Within PBE+U, monoclinic TlMn3Fe4O12 [No. 12] is found to have a mean atomic volume of 10.8 Å3/atom.
Within rigid-ion Morse (force field), orthorhombic SnTiO4 [No. 65] is found to have a mean atomic volume of 11.2 Å3/atom.
monoclinic ZrTa7C8 [No. 10] (at 2.5 gigapascals) was studied in PET-OMAD-S (machine-learned potential), where its mean atomic volume equals 11.0 Å3/atom.
Within PBE, FeSbAs [Pmn21] (-1% biaxial strain in the (001) plane) is found to have a mean atomic volume of 17.4 Å3/atom.
Within PET-OMAD-S+D3(BJ) (machine-learned potential), orthorhombic ordered Ga0.4Al0.6Sb [No. 44] (-2.25% (100) biaxial strain) is found to have a mean atomic volume of 27.1 Å3/atom.
Within PBE, monoclinic ordered Sc0.5In0.5N [No. 8] (-2.25% axial strain in the [010] direction) is found to have a mean atomic volume of 12.1 Å3/atom.
Within PBE, LiSr2InSb2 [Pmn21] is found to have a mean atomic volume of 31.0 Å3/atom.
tetragonal Sr2TiRuO6 [No. 123] (-1.5% (001) biaxial strain) was studied in SevenNet-0 (machine-learned potential), where its mean atomic volume equals 12.2 Å3/atom.
Within PBEsol, hexagonal ordered YIn0.5Ga0.5O3 [No. 187] (-1% axial strain in the [1-100] direction) is found to have a mean atomic volume of 13.1 Å3/atom.
SrCaTa2O6 [Imm2] was studied in PBE, where its mean atomic volume equals 13.0 Å3/atom.
monoclinic KSc2CuO4 [No. 12] (at 8 gigapascals) was studied in PBE, where its mean atomic volume equals 12.7 Å3/atom.
Within PET-OMat-S (machine-learned potential), monoclinic HfPdTe2S2 [No. 10] is found to have a mean atomic volume of 24.4 Å3/atom.
Within SevenNet-l3i5 (machine-learned potential), Mo5Ni [Cmmm] (at 7.5 GPa) is found to have a mean atomic volume of 14.8 Å3/atom.
Within PET-OMAD-S (machine-learned potential), InAl4Sb5 [R3m] is found to have a mean atomic volume of 30.1 Å3/atom.
orthorhombic Fe2CoPt [No. 47] was studied in PET-OMat-S (machine-learned potential) (remark: doubtful: it relaxed to a cell whose proportions differ from the given one's by over 8%), where its mean atomic volume equals 12.7 Å3/atom.
Within PBE, trigonal CoAgAl [No. 156] (+2.4% (0001) biaxial strain) is found to have a mean atomic volume of 15.0 Å3/atom.
Within PBE, monoclinic ordered Ge0.5Si0.5O2 [No. 4] is found to have a mean atomic volume of 15.5 Å3/atom.
Within r2SCAN, orthorhombic ordered In0.25Ga0.25Al0.5N [No. 39] is found to have a mean atomic volume of 11.8 Å3/atom.
Within r2SCAN+rVV10, rhombohedral Si2CGe [No. 160] (+1.5% axial strain in the [0001] direction) is found to have a mean atomic volume of 15.1 Å3/atom.
Within SevenNet-0 (machine-learned potential), tetragonal ordered PbZr0.5Ti0.5O3 [No. 123] is found to have a mean atomic volume of 13.8 Å3/atom.
hexagonal ordered Ge1.5Si1.5N4 [No. 174] (-1% (0001) biaxial strain) was studied in PET-OMat-S (machine-learned potential), where its mean atomic volume equals 11.4 Å3/atom.
tetragonal TiRuO4 [No. 113] was studied in PBE, where its mean atomic volume equals 10.7 Å3/atom.
Al2PAs [R3m] (-1.5% uniaxial strain along [11-20]) was studied in GFN1-xTB (tight binding), where its mean atomic volume equals 21.3 Å3/atom.
When ZrV2 (Fd-3m) is measured, the volume is 17.01 Å³/atom (diffraction). C15 ZrV2 [Fd-3m] was studied in PBEsol, where its mean atomic volume equals 16.0 Å3/atom.